How well do first-principles methods describe Cs4BaP6O18 (P31c)?

Volume
- experiment: 18.15 Å³/atom (diffraction)
- calculated, DFT-r2SCAN: 18.29 Å³/atom